Fe2PtPd (I4/mmm) was studied in SevenNet-0 (machine-learned potential), where its Voigt–Reuss–Hill shear modulus equals 60.09 GPa, its Hill-averaged Young's modulus equals 155.6 GPa, its highest phonon frequency at q = 0 for the cell used in the calculation equals 184.7 cm^-1 and its configurational energy (Pmmm ordering taken as zero) equals 2.163 meV/atom.

Within PET-OMat-S (machine-learned potential), CoMnSSe (R3m) (remark: doubtful) is found to have a Voigt–Reuss–Hill shear modulus of 37.45 GPa, a Hill-averaged Young's modulus of 98.87 GPa, a c$_{11}$ of 146.7 GPa, a c$_{12}$ of 62.66 GPa, a c$_{13}$ of 64.82 GPa and a c$_{33}$ of 145.7 GPa.

BaCaTi2O6 (P4/mmm) was studied in DFT-PBEsol, where its Voigt–Reuss–Hill shear modulus equals 102.4 GPa, its Hill-averaged Young's modulus equals 258.8 GPa, its c$_{11}$ equals 327.7 GPa, its c$_{12}$ equals 119.0 GPa and its c$_{13}$ equals 103.6 GPa.

KSbO3 (Pm-3m) (at 2 GPa) was studied in MACE-MPA-0 (machine-learned potential), where its Voigt–Reuss–Hill shear modulus equals 101.9 GPa, its Hill-averaged Young's modulus equals 248.4 GPa, its VRH Poisson's ratio equals 0.219, its speed of sound (longitudinal, polycrystalline) equals 7.255 km/s, its S-wave velocity of the polycrystalline material equals 4.353 km/s and its θ$_D$^el equals 611.3 K.

Within GFN1-xTB (tight binding), ordered GaP$_{0.2}$As$_{0.8}$ (R3m) is found to have a Voigt–Reuss–Hill shear modulus of 31.52 GPa, a Hill-averaged Young's modulus of 80.26 GPa, a c$_{11}$ of 106.2 GPa, a c$_{12}$ of 38.40 GPa, a c$_{13}$ of 32.26 GPa and a c$_{33}$ of 112.5 GPa.

Within PET-OMAD-S+D3(BJ) (machine-learned potential), ordered In$_{0.75}$Ga$_{0.25}$Se (P3m1) is found to have a Voigt–Reuss–Hill shear modulus of 13.40 GPa, a Hill-averaged Young's modulus of 35.78 GPa, a c$_{11}$ of 72.68 GPa, a c$_{12}$ of 28.40 GPa, a c$_{13}$ of 17.54 GPa and a c$_{33}$ of 57.17 GPa.

Within PET-OMat-S (machine-learned potential), CoRuGeSi (P4mm) is found to have a Voigt–Reuss–Hill shear modulus of 52.50 GPa, a Hill-averaged Young's modulus of 143.5 GPa, a VRH Poisson's ratio of 0.367, a speed of sound (longitudinal, polycrystalline) of 5.508 km/s, a S-wave velocity of the polycrystalline material of 2.525 km/s and a θ$_D$^el of 358.9 K.

Within PET-OMat-S (machine-learned potential), Rb$_4$Au$_6$S$_5$ (P31m) is found to have a Voigt–Reuss–Hill shear modulus of 3.32 GPa, a Hill-averaged Young's modulus of 8.94 GPa, a c$_{11}$ of 14.82 GPa, a c$_{12}$ of 9.43 GPa, a c$_{13}$ of 6.95 GPa and a c$_{33}$ of 12.11 GPa.

PtNi2Cu (P-6m2) was studied in PET-OMat-S (machine-learned potential), where its Voigt–Reuss–Hill shear modulus equals 72.66 GPa, its Hill-averaged Young's modulus equals 193.7 GPa, its c$_{11}$ equals 322.3 GPa, its c$_{12}$ equals 147.9 GPa, its c$_{13}$ equals 125.8 GPa and its c$_{33}$ equals 299.9 GPa.

In$_3$PAs$_2$ (P6$_3$mc) was studied in GFN1-xTB (tight binding), where its Voigt–Reuss–Hill shear modulus equals 16.44 GPa, its Hill-averaged Young's modulus equals 45.04 GPa, its c$_{11}$ equals 79.46 GPa, its c$_{12}$ equals 49.70 GPa, its c$_{13}$ equals 39.68 GPa and its c$_{33}$ equals 104.9 GPa.

CuGaS$_2$ (P4/mmm) was studied in PET-OMat-S (machine-learned potential), where its Voigt–Reuss–Hill shear modulus equals 40.91 GPa, its Hill-averaged Young's modulus equals 106.0 GPa, its c$_{11}$ equals 135.8 GPa, its c$_{12}$ equals 58.47 GPa, its c$_{13}$ equals 58.02 GPa and its c$_{33}$ equals 155.0 GPa.

Within CHGNet 0.3.0 (machine-learned potential), Sr2NbSnO6 (P4/mmm) is found to have a Voigt–Reuss–Hill shear modulus of 58.15 GPa, a Hill-averaged Young's modulus of 154.7 GPa, a c$_{11}$ of 277.2 GPa, a c$_{12}$ of 92.70 GPa, a c$_{13}$ of 90.10 GPa and a c$_{33}$ of 269.5 GPa.

ordered W$_{0.5}$Mo$_{0.5}$S$_2$ (P-6m2) was studied in rev-vdW-DF2, where its Voigt–Reuss–Hill shear modulus equals 41.91 GPa, its Hill-averaged Young's modulus equals 101.6 GPa, its c$_{11}$ equals 233.6 GPa, its c$_{12}$ equals 54.81 GPa and its c$_{13}$ equals 10.96 GPa.

ordered Sn$_{1.5}$Ge$_{1.5}$N$_4$ (R3) was studied in PET-OMAD-S (machine-learned potential), where its Voigt–Reuss–Hill shear modulus equals 51.96 GPa, its Hill-averaged Young's modulus equals 137.4 GPa, its c$_{11}$ equals 205.0 GPa, its c$_{12}$ equals 81.42 GPa, its c$_{13}$ equals 78.58 GPa and its c$_{33}$ equals 281.5 GPa.

MgSiN$_2$ (P3m1) was studied in DFT-PBEsol, where its Voigt–Reuss–Hill shear modulus equals 82.42 GPa, its Hill-averaged Young's modulus equals 210.8 GPa, its c$_{11}$ equals 297.9 GPa, its c$_{12}$ equals 110.6 GPa and its c$_{13}$ equals 71.64 GPa. When MgSiN2 (Pna21) is measured, the shear modulus is 113 GPa (powder) and the Young's modulus is 281 GPa (ceramic).

rock salt HgS (Fm-3m) was studied in MACE-MPA-0 (machine-learned potential), where its Voigt–Reuss–Hill shear modulus equals 20.24 GPa, its Hill-averaged Young's modulus equals 55.31 GPa, its c$_{11}$ equals 91.77 GPa, its c$_{12}$ equals 57.56 GPa, its c$_{44}$ equals 22.65 GPa and its VRH Poisson's ratio equals 0.366.